DFT results

PBEsol run on ZnCa₄O₅ in I4, No. 79, shear strain of +1.8% between the [001] and [110] directions (remark: without LO-TO splitting) finished: top zone-centre optical mode = 440 1/cm
r2SCAN run on ZnCuAs in P6₃mc, No. 186 (remark: without LO-TO splitting) finished: top zone-centre optical mode = 234 1/cm
r2SCAN+D3(BJ) run on TeSbBr in P3m1, No. 156 (remark: without LO-TO splitting) finished: top zone-centre optical mode = 194 1/cm
r2SCAN run on InScSe₂ in P6₃/mmc, No. 194, under biaxial strain of +2% in the (0001) plane, other dimensions fixed (remark: without LO-TO splitting) finished: top zone-centre optical mode = 281 1/cm
PET-OMAD-S (machine-learned potential) run on MoNi5 in Cmmm (remark: without LO-TO splitting) finished: top zone-centre optical mode = 274 1/cm
HSE06 run on SrCa2Ga4 in Immm, +1.2% biaxial strain in the (001) plane (remark: doubtful: differences from other cells or methods may come from unequal k-meshes, smearings or other settings; without LO-TO splitting) finished: top zone-centre optical mode = 206 1/cm
HSE06 run on AgLaSrSSe₂ in Cmcm, No. 63 (remark: without LO-TO splitting) finished: top zone-centre optical mode = 241 1/cm
r2SCAN run on D022 Al₃V, shear strain of +4.5% between the [100] and [001] directions (remark: without LO-TO splitting) finished: top zone-centre optical mode = 403 1/cm
r2SCAN+D4 run on SrCaNBr in P63mc (remark: without LO-TO splitting) finished: top zone-centre optical mode = 477 1/cm
optB88-vdW run on Ta₂CSb in P6₃/mmc, No. 194 (remark: without LO-TO splitting) finished: top zone-centre optical mode = 600 1/cm
PET-MAD-S 1.6 (machine-learned potential) run on PbGeSi₆ in R3m, No. 160 (remark: without LO-TO splitting) finished: top zone-centre optical mode = 477 1/cm
PBEsol run on PdBaTe in P-6m2, No. 187 (remark: without LO-TO splitting) finished: top zone-centre optical mode = 155 1/cm
PBEsol run on ordered Ge₀.₆₂₅Si₀.₃₇₅ in Cm, No. 8, +1% equibiaxial strain in (010) (remark: without LO-TO splitting) finished: top zone-centre optical mode = 396 1/cm
HSE06 run on ZnAu₃ in P-6m2, No. 187 (remark: without LO-TO splitting) finished: top zone-centre optical mode = 195 1/cm
PET-OMAD-S (machine-learned potential) run on Al₂CuRu in Fm-3m, No. 225 (remark: without LO-TO splitting) finished: top zone-centre optical mode = 320 1/cm
PBEsol run on ordered Mg₀.₅Hg₀.₅S in I-42d, No. 122 (remark: without LO-TO splitting) finished: top zone-centre optical mode = 352 1/cm
HSE06 run on ordered Cd₀.₅Hg₀.₅S in I-42d, No. 122, +1% equibiaxial strain in (100) (remark: without LO-TO splitting) finished: top zone-centre optical mode = 282 1/cm
r2SCAN run on AlB2-type ZrB₂, -2.4% strain along [1-100], no Poisson relaxation (remark: without LO-TO splitting) finished: top zone-centre optical mode = 846 1/cm
PET-OMat-S (machine-learned potential) run on L12 Pt₃Co, shear strain of +1.2% between the [110] and [001] directions (remark: without LO-TO splitting) finished: top zone-centre optical mode = 189 1/cm
HSE06 run on In4Al3P6Sb in Cm, +1.5% shear strain between [001] and [010] (remark: without LO-TO splitting) finished: top zone-centre optical mode = 435 1/cm
PET-OMat-S (machine-learned potential) run on Na₆K₃As₂P in Immm, No. 71, +1.5% equibiaxial strain in (010) (remark: without LO-TO splitting) finished: top zone-centre optical mode = 197 1/cm
PET-OMat-S (machine-learned potential) run on KRbS in F-43m, No. 216 (remark: without LO-TO splitting) finished: top zone-centre optical mode = 143 1/cm
PBEsol run on SnGaNaO₄ in I-4, No. 82 (remark: without LO-TO splitting) finished: top zone-centre optical mode = 743 1/cm
HSE06 run on ScYSrTe₄ in P2/m, No. 10, +2.4% equibiaxial strain in (001) (remark: without LO-TO splitting) finished: top zone-centre optical mode = 219 1/cm
r2SCAN run on Zr2ZnAl3 in R-3m (remark: without LO-TO splitting) finished: top zone-centre optical mode = 469 1/cm
PBEsol run on AuSn2Sb in R-3m, +3% biaxial strain in the (0001) plane (remark: without LO-TO splitting) finished: top zone-centre optical mode = 121 1/cm
PET-OMat-S (machine-learned potential) run on ZrSiC2 in P63mc (remark: without LO-TO splitting) finished: top zone-centre optical mode = 775 1/cm
PET-MAD-S 1.6 (machine-learned potential) run on InPS₂Se₂ in P1, No. 1 (remark: without LO-TO splitting) finished: top zone-centre optical mode = 519 1/cm
r2SCAN run on Na₂SO₄ in I-42m, No. 121 (remark: without LO-TO splitting) finished: top zone-centre optical mode = 1114 1/cm; vs expt.: Na2SO4 (thenardite, Fddd): highest zone-centre phonon 1154 cm⁻¹ (Raman spectroscopy)
PBEsol run on HfCu4Au in F-43m (remark: without LO-TO splitting) finished: top zone-centre optical mode = 346 1/cm
MACE-MPA-0+D3(BJ) (machine-learned potential) run on InSbS4 in P2/m (remark: doubtful: it relaxed to a cell whose proportions differ from the given one's by over 8%; without LO-TO splitting) finished: top zone-centre optical mode = 305 1/cm
PET-OMAD-S (machine-learned potential) run on Au3Zn2Al in Cmmm (remark: without LO-TO splitting) finished: top zone-centre optical mode = 252 1/cm